DFT results

| Formula | Space group | Case | Functional | Remark | Result | expt. |
|---|---|---|---|---|---|---|
| ZnSiO3 | R3c, #161 | - | MACE-MPA-0 (machine-learned potential) | - | E_form -2.15 eV atom⁻¹ | ZnSiO3 (phase not stated): formation enthalpy -1260 kJ/mol (298 K) |
| BaCaRh4In2 | P2/m, #10 | - | DFT-r2SCAN | - | N(E) within ~0.4 eV of E_F 0.694 states/eV per atom; mixing energy relative to BaRh2In and CaRh2In in the R-3m structure 10.45 meV/atom | - |
| Sc3Pd2Ga4 | P-6, #174 | - | DFT-PBEsol | - | E_form -0.83 eV atom⁻¹ | - |
| Ru | - | - | DFT-HSE06 | - | N(E) within ~0.4 eV of E_F 0.623 states/eV per atom | - |
| CaLa2Pt2 | P4/mbm, #127 | - | DFT-r2SCAN | - | cell volume per atom 26.5 Å^3/atom | - |
| RbFeMo2O8 | P-3, #147 | (10-10) face, slab thickness = 4.9 Å | AM05 | not the ground state | ionization potential 6.03 eV | - |
| W2ReS4Se2 | Cm | sheet, 1 layer | rVV10 | - | N(E) within ~0.2 eV of E_F 0.519 states/eV per atom | - |
| BeCuSeTe | Cc, #9 | - | rSCAN | - | E_form -0.36 eV atom⁻¹ | - |
| ZnGeO3 | Pnma, #62 | Ti at the Ge position (Ti(Ge)), 12.5% Ti doping | DFT-HSE06 | - | computed maximum gap around the Fermi energy 4.320 eV; computed energy separation between the highest filled and lowest empty states 4.320 eV | - |
| BeZnGe2As4 | C2 | - | PET-MAD-S 1.6 (machine-learned potential) | - | Hill-averaged shear modulus G_H 44.57 GPa; Young's modulus (Voigt–Reuss–Hill average) 109.6 GPa; maximum zone-centre vibrational frequency of the computational cell 507.4 cm^-1; isotropic Poisson ratio (VRH) 0.229; longitudinal acoustic velocity (polycrystalline average) 5.002 km s⁻¹; polycrystalline shear wave velocity 2.964 km s⁻¹ | - |
| CaPd4Al6 | P-6m2 | neutral Al interstitial, 33-atom cell, from the pure elements | SevenNet-0 (machine-learned potential) | - | defect formation enthalpy ΔH_f 1.03 eV | - |
| LiCl | P63/mmc, #194 | (11-20) face, slab thickness = 10.6 Å | DFT-HSE06 | - | computed minimum direct energy gap 7.411 eV | bulk LiCl (Fm-3m): band gap 9.4 eV |
| RhCo2Ni3Al6 | Amm2 | Pd substituting for Co (site 2 of 2), 1 in 4 | r2SCAN+rVV10 | - | N(E) within ~0.4 eV of E_F 0.378 states/eV per atom; spin polarization around the Fermi energy 0.69 %; maximum local spin moment 1.110 μ_B | - |
| K2Mo3As3 | P-6m2, #187 | neutral H interstitial (H(i)), supercell of 32 atoms | DFT-r2SCAN | - | max. displacement of host atoms 0.039 Å | - |
| Zr2MoCu | P4/mmm | - | MGGAC | - | N(E) within ~0.2 eV of E_F 0.858 states/eV per atom; avg. Fermi velocity v_F 3.712 10⁵ m/s | - |
| IrB | Pnma, #62 | (010) face, slab thickness = 7.6 Å | PET-MAD-S 1.6 (machine-learned potential) | - | specific surface energy 2.47 J m-2 | - |
| NaAlI4 | I-4, #82 | (100) face, slab thickness = 17.8 Å | HISS+SOC | doubtful: it includes the strain energy of another functional's geometry | specific surface energy 0.02 J m-2 | - |
| FrTlCl3 | Fm-3m, #225 | (110) face, slab thickness = 15.6 Å | r2SCAN+D4 | - | electron affinity 4.78 eV | - |
| K2NbRuO6 | Fm-3m, #225 | - | DFT-HSE06 | - | N(E) within ~0.4 eV of E_F 0.407 states/eV per atom | - |
| Fe2NiAs | I-4 | (100) surface, 9.1 Å film | DFT-HSE06 | - | computed electronic band gap 0.00 eV | - |
| Cu2HfP2 | P-3m1, #164 | (10-11) face, slab thickness = 8.6 Å | MS-PBEl | - | work function 5.16 eV | - |
| Hf4NbC2N3 | C2/m, #12 | neutral N-site vacancy (V(N)) (next to 6 Hf), supercell of 30 atoms | DFT-PBEsol | - | N(E) within ~0.4 eV of E_F 0.290 states/eV per atom | - |
| ordered Sn0.5Ge0.0625Si0.4375 | P-4, #81 | - | DFT-r2SCAN | - | a 6.018 Å; c-axis length 11.99 Å | - |
| LaCoRhPt3 | Imma, #74 | - | DFT-r2SCAN | not the ground state | total magnetic moment per atom 0.46 Bohr magnetons per atom | - |
| Sc2HfP2 | P4/mbm, #127 | - | HSE12 | - | computed electronic band gap 0.00 eV | - |
| A15 Ta3Si | - | - | DFT-HSE06 | - | N(E) within ~0.4 eV of E_F 0.780 states/eV per atom | - |
| Sr3CoC3N3 | P63/m, #176 | (0001) face, slab thickness = 5.3 Å | DFT-HSE06 | - | computed electronic band gap 0.71 eV | - |
| Pd2AgZn | Fm-3m, #225 | Pt at the Pd position (Pt(Pd)), 1 out of 16 | optB88-vdW | - | N(E) within ~0.4 eV of E_F 0.237 states/eV per atom | - |
| Au2Cu3 | Immm, #71 | (001) face, slab thickness = 14.6 Å | DFT-HSE06 | - | N(E) within ~0.2 eV of E_F 0.228 states/eV per atom | - |
| Ag5Al | Cmmm, #65 | neutral Ag-site vacancy (V(Ag)) (site 3 of 3), supercell of 36 atoms | DFT-PBEsol | - | N(E) within ~0.4 eV of E_F 0.300 states/eV per atom | - |
| Cu2In2Sb | C2/m | Pt substituting for Cu, 1 in 12 | DFT-r2SCAN | - | substitutional energy -1.16 eV | - |
| CrAg3S4 | I-42m, #121 | Br at the S position (Br(S)), 1 out of 16 | DFT-r2SCAN | - | N(E) within ~0.4 eV of E_F 0.340 states/eV per atom; spin polarization around the Fermi energy 66.39 %; net spin magnetisation per cell 5.01 μ_B; maximum local spin moment 2.019 μ_B | - |